Calculated properties

V3CN2 (space group P-3m1); DFT-PBE; volume: 9 Å³ per atom
quartz (SiO2) (space group P3121); SevenNet-0 (machine-learned potential); volume: 13 Å³ per atom [observed: volume 12.56 Å³/atom (298 K, diffraction)]